B1 lanthanum nitride / revPBE / atomic volume 19 A^3/atom; vs experiment: volume 18.62 Å³/atom (diffraction)